Computed values

tetragonal Ni$_{2}$Si$_{2}$V [No. 127]
functional: HSE06
remark: doubtful: it includes the strain energy of another functional's geometry
formation enthalpy: -0.5 eV per atom

hexagonal In$_{2}$Pt$_{3}$Sr [No. 191]
functional: PBEsol
bulk modulus B: 123 GPa

Cu3WAs2 [P-4m2]
functional: PBEsol
formation enthalpy: 0.1 eV per atom

trigonal Cu$_{2}$MgSrZn$_{2}$ [No. 164]
functional: HSE06
lowest optical phonon frequency at Γ (imaginary shown as negative): 77.77 cm^-1

monoclinic BiSb$_{2}$ScSe$_{2}$Te$_{4}$ [No. 6]
functional: rVV10
bulk modulus B: 32 GPa

Al$_{2}$MgO$_{4}$ spinel [No. 227], +2.4% uniaxial strain along [111]
functional: PBEsol
remark: without LO-TO splitting
maximum zone-center phonon frequency (no LO-TO splitting): 730 cm^-1
expt.: unstrained Al2MgO4 (cubic spinel, Fd-3m): highest zone-centre phonon 768 cm⁻¹ (single crystal, confocal Raman)

cubic Cr$_{2}$Ti [No. 227], +1.12% shear strain between [001] and [110]
functional: WC
near-Fermi-level density of states (DOS, window half-width ≈ 0.2 eV): 0.552 states/eV per atom

triclinic ordered Pt$_{5}$Sn$_{0.5}$Ge$_{0.5}$ [No. 2]
functional: r2SCAN
remark: without LO-TO splitting
maximum zone-center phonon frequency (no LO-TO splitting): 195 cm^-1

TiPt2Ge3 [Pm]
functional: PBEsol
remark: without LO-TO splitting
maximum zone-center phonon frequency (no LO-TO splitting): 309 cm^-1

hexagonal Mg$_{3}$N$_{2}$ [No. 194], -2.25% biaxial strain in the (0001) plane
functional: LDA
total energy per atom referenced to zero strain: 13.03 meV per atom
half-trace of the in-plane stress tensor (compression negative): -7.707 GPa

triclinic AgO$_{3}$Se [No. 2]
functional: rVV10
modulus of rigidity (Hill average): 9.12 GPa
isotropic Young's modulus in the Voigt–Reuss–Hill (VRH) scheme: 24.85 GPa
ν$_{H}$: 0.362

trigonal S$_{2}$Se$_{4}$Zr$_{3}$ [No. 156]
functional: TASK
direction-averaged hole mass m$_{h}$ (harmonic mean): 0.333 mₑ

monoclinic Ir$_{2}$TaTi [No. 6], on the lattice of ZrTaIr2
functional: WC
near-Fermi-level density of states (DOS, window half-width ≈ 0.2 eV): 0.726 states/eV per atom
average Fermi velocity: 3.221 10⁵ m/s

rhombohedral ordered Ge$_{0.375}$Si$_{0.625}$ [No. 160], +1.6% uniaxial strain along [0001]
functional: LDA
total energy per atom referenced to zero strain: 2.833 meV per atom
uniaxial tensile stress (negative in compression): 2.779 GPa

hexagonal CCuNS [No. 186], +5.4% shear strain between [0001] and [1-100]
functional: PBEsol
calculated electronic band gap: 1.9 eV
expt.: unstrained CCuNS (P63mc): band gap 3.6 eV

AuB [P-3m1]
functional: PBEsol
remark: without LO-TO splitting
maximum zone-center phonon frequency (no LO-TO splitting): 697 cm^-1

tetragonal BPtRh$_{2}$Y [No. 123], on the lattice of LaRh2PtB
functional: rev-vdW-DF2
near-Fermi-level density of states (DOS, window half-width ≈ 0.2 eV): 0.075 states/eV per atom

Hg4SiGe3Te4 [P3m1], -1.5% biaxial strain in the (0001) plane
functional: LDA
remark: doubtful
total energy per atom referenced to zero strain: 2.491 meV per atom

HfTi3CN3 [Pm-3m]
functional: LDA
near-Fermi-level density of states (DOS, window half-width ≈ 0.2 eV): 0.332 states/eV per atom

tetragonal AgInMn$_{2}$Te$_{4}$ [No. 121], +0.75% biaxial strain in the (001) plane
functional: MS0
maximum local spin moment: 4.348 μB
total energy per atom referenced to zero strain: 0.478 meV per atom
half-trace of the in-plane stress tensor (compression negative): 0.381 GPa

rhombohedral Cs$_{5}$FH$_{4}$ [No. 166]
functional: PBEsol
formation enthalpy: -0.7 eV per atom

rhombohedral BeSeTeZn [No. 160], +3% uniaxial strain along [1-100]
functional: r2SCAN+D3(BJ)
calculated minimum direct energy gap: 1.742 eV

SnGe4Se2Te3 [Cm]
functional: r2SCAN
lowest optical phonon frequency at Γ (imaginary shown as negative): 40.09 cm^-1

orthorhombic CaMg [No. 65]
functional: PBEsol
near-Fermi-level density of states (DOS, window half-width ≈ 0.4 eV): 0.836 states/eV per atom
modulus of rigidity (Hill average): 16.06 GPa
isotropic Young's modulus in the Voigt–Reuss–Hill (VRH) scheme: 40.11 GPa
frequency of the highest optical mode at Γ in the computed cell: 206.4 cm^-1
ν$_{H}$: 0.249
aggregate compressional wave velocity V$_{P}$: 5.215 km/s

tetragonal Ga$_{2}$InP$_{3}$ [No. 119], +2.4% biaxial strain in the (001) plane
functional: HSE06
calculated electronic band gap: 1.8 eV

bismite (Bi$_{2}$O$_{3}$), +0.8% biaxial strain in the (001) plane
functional: r2SCAN
remark: without LO-TO splitting
maximum zone-center phonon frequency (no LO-TO splitting): 545 cm^-1

alpha-Sr2VO4 [I4/mmm], +3% biaxial strain in the (001) plane
functional: r2SCAN
remark: doubtful
unit cell dimension c: 12.37 Å
shortest Sr–neighbor distance in the first coordination shell: 2.476 Å
strain perpendicular to the (001) plane: -2.626 %
expt.: unstrained Sr2VO4 (I4/mmm): a = 3.839, c = 12.548 Å (powder, 305 K, synchrotron XRD)

rhombohedral Al$_{2}$N$_{7}$Sc$_{2}$Y$_{3}$ [No. 166]
functional: r2SCAN
remark: without LO-TO splitting
maximum zone-center phonon frequency (no LO-TO splitting): 683 cm^-1

tetragonal FePdPt$_{2}$ [No. 123]
functional: PET-OMat-S (machine-learned potential)
lowest optical phonon frequency at Γ (imaginary shown as negative): 100.9 cm^-1

Rb2PdClF2Br [Amm2]
functional: LDA
remark: doubtful: it includes the strain energy of another functional's geometry
E$_{mix}$ (ref. Rb$_{2}$PdF$_{3}$Br and Rb$_{2}$PdCl$_{3}$Br, both Amm2): 10.02 meV per atom

V6B3C [Amm2], on the lattice of Mo6B3C
functional: HSE06
near-Fermi-level density of states (DOS, window half-width ≈ 0.2 eV): 0.259 states/eV per atom

hexagonal InYZr [No. 194]
functional: PBEsol
in-plane ρλ product: 20.86 10⁻¹⁶ Ω m²
ρλ product along [001]: 6.269 10⁻¹⁶ Ω m²
ν$_{H}$: 0.306
aggregate compressional wave velocity V$_{P}$: 4.335 km/s
shear sound speed (polycrystalline): 2.292 km/s
Debye temperature from elastic constants: 263.4 K